Simulation summary

Q: What does HSE06 give for BeCu2GeS4 in I-42m?
A: The theoretical band gap is 1.64 eV.

Q: What does HISS give for ScYO2 in R-3m (external pressure of 12 GPa)?
A: The volume is 15.3 Å³/atom.

Q: What does HSEsol give for Pt5Sr in P6/mmm (+2.4% biaxial strain parallel to (10-10))?
A: The lowest optical phonon at the zone centre (negative if imaginary) is 56.06 cm⁻¹.

Task: estimate the HSE06 result for SrLaCuIn in F-43m (on the lattice of SrLaAuIn).
Answer: density of states within about 0.2 eV of the Fermi level 0.663 states/eV per atom and mean Fermi velocity 4.325 10⁵ m/s

Q: What does PBEsol give for ZnMnLa2N in P4/mmm?
A: The formation energy is -0.64 eV/atom.

Q: What does r2SCAN give for ZnRh2Nb in Fmmm?
A: The lattice constant a is 5.769 Å, the lattice constant b is 5.771 Å, the lattice constant c is 6.996 Å, the density is 10.38 g/cm³, the mean distance to the nearest neighbour is 2.687 Å and the mean distance from Zn to its 12 nearest neighbours is 2.753 Å.

Q: What does PET-OMAD-S (machine-learned potential) give for Al3RuZr2 in R-3m?
A: The volume is 16.7 Å³/atom.

Task: estimate the PBEsol result for GaSc6N7 in I4/mmm.
Answer: elastic constant C44 162.7 GPa, Poisson's ratio (Hill average) 0.203, longitudinal speed of sound in a polycrystal 9.422 km/s, transverse speed of sound in a polycrystal 5.752 km/s and elastic Debye temperature 851.9 K

Q: What does HSE06 give for BaY3Pd in Pm-3m?
A: The theoretical band gap is 0.00 eV.

Q: What does PBEsol give for InNa3I3Cl3 in P1?
A: The static dielectric constant is 9.5.

Q: What does r2SCAN give for HgCd2STe2 in Cm?
A: The mean electron effective mass is 0.06 m_e.

Task: estimate the r2SCAN result for Zn3AuLa2 in Pmm2.
Answer: lattice constant a 3.783 Å, lattice constant b 4.577 Å, lattice constant c 8.008 Å, density 8.036 g/cm³, mean distance to the nearest neighbour 2.827 Å and mean distance from Zn to its 3 nearest neighbours 2.641 Å

Q: What does HSE06+D3(BJ) give for VSc3O4Br4 in Fmm2 (external pressure of 3 GPa)?
A: The net magnetic moment is 0.17 μB/atom.

Q: What does r2SCAN give for ZnMnP2O7 in C2?
A: The transverse speed of sound in a polycrystal is 3.514 km/s and the elastic Debye temperature is 527.0 K.

Q: What does HSE06 give for AlPd2V in Fm-3m (at the lattice parameters of VNi2Al)?
A: The lowest optical phonon at the zone centre (negative if imaginary) is 183.9 cm⁻¹.

Task: estimate the r²SCAN0 result for Cd2Hg3STe4 in R3m.
Answer: theoretical smallest direct gap 0.967 eV

Task: estimate the SCAN+rVV10 result for Pb2SnSi in R3m (remark: doubtful: it includes the strain energy of another functional's geometry).
Answer: energy of mixing from SnSi3 and SnPb3 in the R3m structure 161.0 meV/atom

Q: What does r²SCAN+SOC give for Sn3SiGe4 in R3m?
A: The volume is 27.0 Å³/atom.

Task: estimate the PBEsol result for Ga2AgZr in P4/mmm (-1.5% biaxial strain parallel to (001)).
Answer: density of states within about 0.2 eV of the Fermi level 0.354 states/eV per atom, mean Fermi velocity 6.308 10⁵ m/s, energy relative to the unstrained cell 4.857 meV/atom and mean in-plane stress, positive in tension -2.985 GPa

Task: estimate the mBEEF result for Ge13C in I-4m2.
Answer: density of states within about 0.4 eV of the Fermi level 0.066 states/eV per atom

Q: What does MS-B86bl give for InPd3Mg2 in R-3m?
A: The density of states within about 0.2 eV of the Fermi level is 0.344 states/eV per atom.

Task: estimate the r2SCAN result for Mn4BeSe2Te3 in Cm (remark: not the ground state; without LO-TO splitting).
Answer: highest zone-center phonon frequency 452 cm-1

Q: What does evGW0@r²SCAN give for SnCaO3 in C2/m?
A: The theoretical band gap is 4.53 eV.
Experimentally, SnCaO3 (Pnma) has an optical gap of 4.44 eV (at an unstated temperature).

Task: estimate the HSE06 result for Ir5Mo in P2/m.
Answer: volume 14.2 Å³/atom

Q: What does HSE06 give for AlYO3 in Imma?
A: The volume is 10.1 Å³/atom.
Experimentally, AlYO3 (P63/mmc) has a volume of 12.34 Å³/atom (diffraction).

Q: What does r2SCAN give for AlPt2Sc3 in Immm ((001) plane strained biaxially by -3%, remaining dimensions unchanged)?
A: The lowest optical phonon at the zone centre (negative if imaginary) is 65.64 cm⁻¹.

Q: What does SG4 give for Zr3S4Se2 in C2/m (remark: doubtful: it includes the strain energy of another functional's geometry)?
A: The formation energy is -1.45 eV/atom.

Q: What does WC give for NbCuNi6 in Cmmm (at 4 GPa)?
A: The density of states within about 0.2 eV of the Fermi level is 1.053 states/eV per atom.

Task: estimate the MS1 result for W2Ca3N6 in I4/mmm (-2.4% biaxial strain parallel to (001)).
Answer: density of states within about 0.4 eV of the Fermi level 0.087 states/eV per atom

Task: estimate the PBEsol result for NbAlO4 in P2/c.
Answer: shear modulus (Hill average) 91.95 GPa, Young's modulus (Hill average) 240.9 GPa, Poisson's ratio (Hill average) 0.310, longitudinal speed of sound in a polycrystal 8.102 km/s and transverse speed of sound in a polycrystal 4.253 km/s

Task: estimate the PET-OMAD-S (machine-learned potential) result for FeB-type HfSi in Pnma.
Answer: volume 16.7 Å³/atom
Experimentally, it has a volume of 16.97 Å³/atom (diffraction).

Q: What does PET-MAD-S 1.6 (machine-learned potential) give for Si6GeCSn4 in C2 (+2.4% biaxial strain parallel to (001)) (remark: without LO-TO splitting)?
A: The highest zone-center phonon frequency is 569 cm-1.